Calculations on Janus SnSSe (space group P3m1) with HSE06 yield a computed band-gap energy of 1.47 eV. In the lab, SnSSe (alloy, P-3m1) shows a band gap of 1.59 eV (nanostructure, diffuse reflectance).
Calculations on ordered InTe0.5S0.5 (space group Fmmm) (+0.8% biaxial strain in the (001) plane) with r2SCAN yield a cell volume per atom of 30.5 A^3/atom.
Calculations on Cr2VWMn4 (space group R-3m) with AM05 yield a computed band-gap energy of 0.00 eV.
With PBE, we obtain for Cs2MnPtI6 (space group P-3m1) a highest spin moment of any atom of 4.292 μB.
With PBE, we obtain for cobalt monosilicide (space group F-43m) a N(E) within ~0.2 eV of EF of 0.526 states/eV per atom and a total energy with respect to the P213 structure of 979.0 meV/atom.
Calculations on M-YTaO4 (space group C2/c) with PBEsol yield a cell volume per atom of 12.1 A^3/atom. Experiment gives YTaO4 (P2/c) a volume of 12.22 Å³/atom (diffraction).
Calculations on ordered Si0.75Ge0.25O2 (space group C2) with PBE+D3 yield a cell volume per atom of 14.0 A^3/atom.
With r2SCAN, we obtain for indium antimonide a cell volume per atom of 35.3 A^3/atom. Measurements on it find a volume of 33.98 Å³/atom (diffraction).
With rSCAN, we obtain for Ba3ZrTi2Se9 (space group P4mm) a computed band-gap energy of 0.00 eV.
With MACE-MPA-0 (machine-learned potential), we obtain for B2 AgMg (space group Pm-3m) an arithmetic mean of the Voigt and Reuss shear moduli of 23.39 GPa, a Young's modulus E in the Hill approximation of 61.81 GPa, a C11 of 70.64 GPa, a C12 of 51.25 GPa, a C44 of 41.58 GPa and a ν (Hill average) of 0.322. In the lab, it shows a C11 of 87.2 GPa (beta', single crystal, 77 K), a C12 of 56.35 GPa (single crystal, 300 K, ultrasonic pulse-echo) and a C44 of 47.55 GPa (single crystal, 300 K, ultrasonic pulse-echo).
Calculations on Ru5Ga3 (space group Cmmm) with MACE-MPA-0 (machine-learned potential) (remark: without LO-TO splitting) yield a top zone-centre optical mode of 214 cm^-1.
Calculations on In7Te10 (space group R32) with PBEsol yield a cell volume per atom of 35.4 A^3/atom. Experiment gives it a volume of 35.52 Å³/atom (diffraction).